Simulation summary

formula & symmetry & case & measured & theory & remark & volume [Å³/atom] \\
\hline
V6C3O & R3, #146 & - & - & GFN1-xTB (tight binding) & - & 10 \\
BiAuRb2 & Cmcm, #63 & - & - & PET-OMat-S (machine-learned potential) & - & 42 \\
TiTa4Fe5 & P4/mmm & -1.2% biaxial strain in the (001) plane & - & PET-OMat-S (machine-learned potential) & - & 14 \\
Ag2NiY3 & P4/mmm, #123 & - & - & MACE-MPA-0 (machine-learned potential) & - & 23 \\
ordered Li0.5Na0.5BiSe2 & P2/m, #10 & - & - & PET-MAD-S 1.6 (machine-learned potential) & - & 26 \\
KLiZnS2 & I-4m2 & - & - & PET-MAD-S 1.6 (machine-learned potential) & - & 21 \\
ordered TiSbTe0.5Se0.5 & Imm2, #44 & at 1 GPa & - & DFT-PBEsol & - & 21 \\
GaSc5N6 & C2/m, #12 & +1% biaxial strain in the (001) plane & - & PET-MAD-S 1.6 (machine-learned potential) & - & 11 \\
GeH3Cl & Cmc2_1, #36 & +2% biaxial strain in the (001) plane & - & HSE06+D3 & - & 17 \\
LaTaN2O & P3221 & - & - & DFT-PBEsol & - & 13 \\
Zn3Np & Pm-3m, #221 & - & - & DFT-HSE06 & not the ground state & 20 \\
Bi4Au4Ba & I4/m, #87 & - & - & DFT-r2SCAN & - & 29 \\
MoY3O6 & R-3, #148 & +2% biaxial strain in the (10-10) plane & - & DFT-r2SCAN & doubtful: a missing or small moment may come from starting with too little spin, or none & 13 \\
Pd3Ni2Co & R32, #155 & - & - & EAM (force field) & - & 13 \\
B20 CoGe & P2_13, #198 & +1.5% biaxial strain in the (111) plane & - & DFT-r2SCAN & - & 12 \\
HfZnCu2S4 & I-4, #82 & - & - & DFT-r2SCAN & - & 20 \\
BaSrZr2O6 & Imm2 & +1% uniaxial strain along [100] & - & rSCAN & - & 14 \\
alpha-As2Te3 & - & - & volume = 28.35 Å³/atom (300 K, diffraction) & rev-vdW-DF2 & - & 29 \\
Ba2Mg2Sb2O & I4/mmm & - & - & DFT-PBEsol & - & 26 \\
dolomite-type Mg0.5Cd0.5CO3 & - & -3% uniaxial strain along [11-20] & unstrained Mg0.5Cd0.5CO3 (R-3): volume = 10.30 Å³/atom (diffraction) & MACE-MPA-0 (machine-learned potential) & - & 11 \\
Ir7Ge2Si2 & P3m1 & - & - & DFT-PBEsol & - & 15 \\
GeI3 & R-3 & - & - & MACE-MPA-0+D3(BJ) (machine-learned potential) & - & 41 \\
A15 PdV3 & - & - & volume = 13.96 Å³/atom (diffraction) & DFT-r2SCAN & - & 14 \\
WNb4Se10 & R3m, #160 & - & - & r²SCAN+rVV10 & - & 22 \\
AuCu3S2 & R32, #155 & - & - & DFT (LDA) & - & 18 \\
HfSrO3 & P6_3/mmc, #194 & - & - & DFT-PBEsol & - & 14 \\
NaLiZnTe2 & P3m1 & - & - & SevenNet-0+D3(BJ) (machine-learned potential) & - & 25 \\
ordered Ga0.5Al0.5As0.75Sb0.25 & R3m, #160 & - & - & DFT-r2SCAN & - & 24 \\
AlTi & C2/m & - & - & DFT-r2SCAN & - & 18 \\
C5H4N2O3Se2 & P-1, #2 & at 2 GPa & - & PET-MAD-S 1.6+D3(BJ) (machine-learned potential) & - & 11 \\
InK2AsI6 & R3, #146 & - & - & DFT-PBEsol & - & 41 \\
ordered CuAlSeTe0.5S0.5 & P1, #1 & - & - & DFT-r2SCAN & - & 22 \\